1. In3GaPAs3 [R3m]: BLYP cell volume per atom 29.4 A^3/atom
2. silicon carbide (SiC) [P-6m2]: GFN1-xTB (tight binding) cell volume per atom 9.8 A^3/atom; vs experiment: SiC (R3m): volume 10.34 Å³/atom (diffraction)
3. HgZnSeTe [P3m1], (11-20) biaxial strain, ε = +1.5%: Stillinger-Weber (force field) cell volume per atom 28.6 A^3/atom
4. ordered Si0.625Ge0.375 [P-43m], pressure: 2 GPa: PET-MAD-S 1.6 (machine-learned potential) cell volume per atom 20.6 A^3/atom
5. ordered W0.5Mo0.5N [C2/m], +2.4% [010] uniaxial strain: PET-MAD-S 1.6 (machine-learned potential) cell volume per atom 10.1 A^3/atom
6. titanium carbide (TiC) [P3m1], pressure: 4.5 GPa: GFN1-xTB (tight binding) cell volume per atom 10.5 A^3/atom; vs experiment: TiC (Fm-3m) at ambient pressure: volume 10.13 Å³/atom (diffraction)
7. Co2NiPt2CuAl6 [Pmm2]: DFT-PBEsol cell volume per atom 12.7 A^3/atom
8. BaSrHfTiO6 [Pmmm], -1.5% [001] uniaxial strain: DFT-PBE cell volume per atom 13.6 A^3/atom
9. Co2TaGe2 [Pbcm]: DFT-PBE cell volume per atom 13.5 A^3/atom
10. L12 ZrRh3 [Pm-3m]: PW91 cell volume per atom 15.5 A^3/atom; vs experiment: volume 14.68 Å³/atom (diffraction)
11. Pb3ZrTi2O9 [P4mm], +3% biaxial strain in the (001) plane: DFT-PBEsol cell volume per atom 13.4 A^3/atom
12. hcp copper, (0001) biaxial strain, ε = +1.6%: MEAM (force field) cell volume per atom 12.1 A^3/atom; vs experiment: unstrained Cu (Fm-3m): volume 11.81 Å³/atom (diffraction)